crystal; symmetry; case; functional; remark; result; experiment
rhombohedral LiFeF6; R-3; -; DFT (LDA); -; maximum local spin moment 2.274 μB; -
orthorhombic MgVO3; Cmcm; -2% uniaxial strain along [001]; DFT (PBEsol); -; "maximum local spin moment 0.753 μB; strain energy per atom 3.373 meV per atom; tension-positive uniaxial stress -3.897 GPa"; -
trigonal SnMn2S6; P-3m1; -; r2SCAN+rVV10; -; maximum local spin moment 3.262 μB; -
rhombohedral AlNiF6; R-3; -; hybrid DFT (HSE06); -; maximum local spin moment 2.390 μB; -
rhombohedral RbOsF6; R-3; -; DFT (r2SCAN); -; maximum local spin moment 1.675 μB; -
rhombohedral PbMnF6; R-3m; -; N12; -; maximum local spin moment 2.619 μB; -
monoclinic Rb4IrO4; C2/m; on the lattice of Cs4IrO4; DFT (PBEsol); -; maximum local spin moment 1.296 μB; -
monoclinic Mn4S3Se; Cm; -; HISS; not the ground state; maximum local spin moment 4.605 μB; -
tetragonal BaNi2Sn2O7; I4/mmm; -; PBEsol+U; not the ground state; maximum local spin moment 1.809 μB; -
triclinic Ba2LaRuO6; P-1; +1% biaxial strain in the (100) plane; PBEsol+SOC; not the ground state; "maximum local spin moment 1.929 μB; maximum absolute site-resolved orbital moment m_orb 0.031 μB"; unstrained Ba2LaRuO6 (P-1): ordered moment = 1.96 μB (powder, for Ru, neutron diffraction)
tetragonal Rb2MnCl5Br; I4mm; -; r2SCAN0; -; maximum local spin moment 3.407 μB; -
triclinic VZr2Se3S3; P1; -; HSE06+D3(BJ); -; maximum local spin moment 1.064 μB; -
trigonal Pb3FeNb2O9; P-3m1; on the lattice of Ba3FeNb2O9; hybrid DFT (HSE06); -; maximum local spin moment 3.709 μB; -
tetragonal Sr2CrO2Cl2; I4/mmm; on the lattice of Sr2CoO2Cl2; DFT (PBEsol); -; maximum local spin moment 3.011 μB; -
LiFeZr2O6; R3; -; vdW-DF-cx+U; -; maximum local spin moment 4.287 μB; -
monoclinic InGaAlVAs4; Pm; -; PBEsol+SOC; -; "maximum local spin moment 1.874 μB; maximum absolute site-resolved orbital moment m_orb 0.039 μB"; -
cubic Mn2CoAl; F-43m; -; mBJ; -; maximum local spin moment 3.320 μB; -
rhombohedral Ba2OsBiO6; R-3; +0.75% uniaxial strain along [1-100]; DFT (r2SCAN); not the ground state; "maximum local spin moment 1.629 μB; strain energy per atom 0.117 meV per atom; tension-positive uniaxial stress 0.718 GPa"; -
monoclinic nickel pyroarsenate (Ni2As2O7); C2/m; at 15 GPa; DFT (LDA); -; maximum local spin moment 1.570 μB; -
monoclinic Li2CrOCl5; Cm; -; rev-vdW-DF2+U; -; maximum local spin moment 1.298 μB; -
tetragonal Sr2MnSnO6; I4/m; -; WC; -; maximum local spin moment 2.632 μB; -
rhombohedral NaRuO3; R-3c; -; DFT (r2SCAN); -; maximum local spin moment 1.439 μB; -
triclinic copper metavanadate (CuV2O6); P-1; +0.5% uniaxial strain along [001]; DFT (PBEsol); -; "maximum local spin moment 0.562 μB; strain energy per atom 0.053 meV per atom; tension-positive uniaxial stress 0.279 GPa"; CuV2O6 (P-1): ordered moment = 0.72 μB (for Cu, assuming one of two possible magnetic structures, extrapolated to 0 K, by neutron diffraction, on a powder)
wolframite-type NiMoO4; P2/c; -2% biaxial strain in the (010) plane; DFT (r2SCAN); not the ground state; "maximum local spin moment 1.635 μB; strain energy per atom 7.774 meV per atom; ⟨σ∥⟩ (tension positive) -6.043 GPa"; unstrained NiMoO4 (C2/m): ordered moment = 1.45 μB (for Ni, 1.5 K, neutron powder diffraction)
rhombohedral molybdenum trichloride (MoCl3); R-3c; -; rSCAN; -; maximum local spin moment 1.992 μB; -
triclinic TiBr2Cl; P1; -; DFT (r2SCAN); -; maximum local spin moment 0.860 μB; -
tetragonal Rb2NiO2; I4/mmm; -; PBEsol+U; -; maximum local spin moment 1.457 μB; -
NiZrF6; Fm-3m; -; PBEsol+U; -; maximum local spin moment 1.819 μB; -
wolframite nickel tungstate; -; +2% biaxial strain in the (001) plane; r2SCAN+rVV10; not the ground state; "maximum local spin moment 1.683 μB; strain energy per atom 7.641 meV per atom; ⟨σ∥⟩ (tension positive) 5.663 GPa"; NiWO4 (P2/c): ordered moment = 2.25 μB (for Ni, by neutron diffraction, on a single crystal)
CsNdS2; P63/mmc; at 1 GPa; DFT (r2SCAN); -; maximum local spin moment 3.006 μB; -
rhombohedral Ti2FeZn3; R-3m; -; DFT (r2SCAN); -; maximum local spin moment 2.587 μB; -
tetragonal Rb2VF4; I4/mmm; -; WC; -; maximum local spin moment 2.673 μB; -